Simulation summary

Crystal	Space group	System	measured	Functional	Remark	Result
tetragonal Mo₅TiSb₂	P-4m2	lattice fixed to that of TiV₅Sb₂	-	DFT-PBEsol	-	electron-phonon resistivity at 300 K 14.1 μΩ cm
HfZrMoNi	P4mm	-	-	hybrid DFT (HSE06)	-	lowest optical phonon frequency at Γ (imaginary shown as negative) 61.83 1/cm
CsLuSTe	R3m	-	-	PET-OMat-S (machine-learned potential)	-	lowest optical phonon frequency at Γ (imaginary shown as negative) 48.00 1/cm
K2TiNbO6	Fm-3m	-	-	hybrid DFT (HSE06)	-	computed energy band gap 0.00 eV
tetragonal PtV₈	I4/mmm	-	-	DFT-PBEsol	-	bulk modulus B 216 GPa
trigonal Zr₂SSe₂Te	P3m1	-	-	rVV10	-	average volume per atom 26.9 Å³ per atom
cubic Ca₄Po₃Te	Pm-3m	+3.6% equibiaxial strain in (001)	-	DFT-PBEsol	-	lowest optical phonon frequency at Γ (imaginary shown as negative) 37.76 1/cm; average electronic part of the relative permittivity 7.506; static refractive index n(0) averaged over directions 2.740
trigonal SnNbS₂Se₂	P-3m1	+2.4% (0001) biaxial strain, out-of-plane dimension fixed	-	HSE06+D3(BJ)	-	lowest optical phonon frequency at Γ (imaginary shown as negative) 34.78 1/cm
trigonal BiNb₂Na₃O₉	P-3m1	-	-	optB88-vdW	-	average volume per atom 13.3 Å³ per atom
monoclinic InCdCuS₃	Cm	-	-	PET-OMAD-S (machine-learned potential)	-	bulk modulus B 67 GPa
RbCd3ZnPAs2	Pmm2	-	-	optB88-vdW	-	average volume per atom 25.4 Å³ per atom
orthorhombic ZnNiSc₂	Cmmm	-	-	hybrid DFT (HSE06)	-	density of states within about 0.4 eV of the Fermi energy 0.501 states/eV per atom
TaNb2S2Se4	P3m1	on the lattice of TaPt2S2Se4	-	HISS+SOC	-	density of states within about 0.2 eV of the Fermi energy 0.626 states/eV per atom
tetragonal OsO₄	I-42m	-	-	rVV10	-	computed minimum direct band gap 3.288 eV
tetragonal NbYSe₄	I4₁/a	-	-	DFT (r2SCAN)	-	CBM effective mass 1.05 m₀
tetragonal Fe₂MnTi₃	P4/mmm	8 GPa	-	WC	-	net magnetic moment μ 0.06 Bohr magnetons per atom
monoclinic CuRhTe₄	P2/m	-	-	DFT (LDA)	-	density of states within about 0.4 eV of the Fermi energy 0.388 states/eV per atom
rhombohedral LiClF₂	R-3m	-	-	HSE06+BSE	-	binding energy Eb of the lowest-energy direct exciton 2.836 eV
tetragonal Rh₂LaSi₂P	I4/mmm	-	-	DFT-PBEsol	without LO-TO splitting	ω_max(Γ) 475 1/cm
tetragonal HgS	P4₂/mnm	-	HgS (F-43m): volume 25.05 Å³/atom (diffraction)	Stillinger-Weber (force field)	-	average volume per atom 27.1 Å³ per atom
hexagonal Zn₃Pd₂Sc₃	P-62m	-	-	TM	doubtful: it includes the strain energy of another functional's geometry	formation energy -0.50 eV atom⁻¹
orthorhombic Bi₆Ca₄O₁₃	Amm2	5 GPa	-	DFT (r2SCAN)	-	average volume per atom 15.3 Å³ per atom
rhombohedral TaBiBa₂O₆	R-3	+1% equibiaxial strain in (10-10)	TaBiBa2O6 (R-3): band gap 3.2 eV (film, 40 nm, optical absorption)	hybrid DFT (HSE06)	doubtful: the cells may differ in a second way, such as a distortion that only some of them made, so their differences needn't come from the stated change	computed minimum direct band gap 3.557 eV
rhombohedral InZr₂As	R3m	-	-	DFT (r2SCAN)	-	formation energy -0.78 eV atom⁻¹